Simulation summary

According to DFT (r2SCAN), Sc2MnFeAu8 (I4/mmm) has a volume of 17 Å³/atom.
According to PET-OMAD-S (machine-learned potential), ZnPbSn₂P₃Sb (P1, #1) (biaxial ε_∥ = -1%, (100) plane) has a volume of 27 Å³/atom.
According to hybrid DFT (HSE06), Mg₂Au₄SeS₇ (P1, #1) has a volume of 20 Å³/atom.
At the DFT (r2SCAN) level, In2Ga2Sb3As (P3m1) (-3% biaxial strain in the (0001) plane) shows a volume of 29 Å³/atom.
As measured, CdSe (P63mc) has a volume of 28.05 Å³/atom (diffraction). According to hybrid DFT (HSE06), CdSe (P42/mnm) has a volume of 31 Å³/atom.
At the DFT (LDA) level, Pb₂CuS₃ (Immm, #71) shows a volume of 21 Å³/atom.
According to DFT (r2SCAN), CaCdAsH (P6₃mc, #186) has a volume of 20 Å³/atom.
At the DFT-PBEsol level, Ca₄Ir₃RhAg₂ (Cm, #8) shows a volume of 21 Å³/atom.